CoUO4 (Imma): theory against experiment

### Curie-Weiss temperature
| source | value | notes |
|---|---|---|
| expt. | -23 K | - |
| r2SCAN+U | 2.5 K | calculated |

### Néel temperature
| source | value | notes |
|---|---|---|
| expt. | 12 K | orthorhombic |
| r2SCAN+U | 10 K | calculated |

### Volume
| source | value | notes |
|---|---|---|
| expt. | 12.23 Å³/atom | diffraction |
| r2SCAN+U | 12.34 Å³/atom | calculated |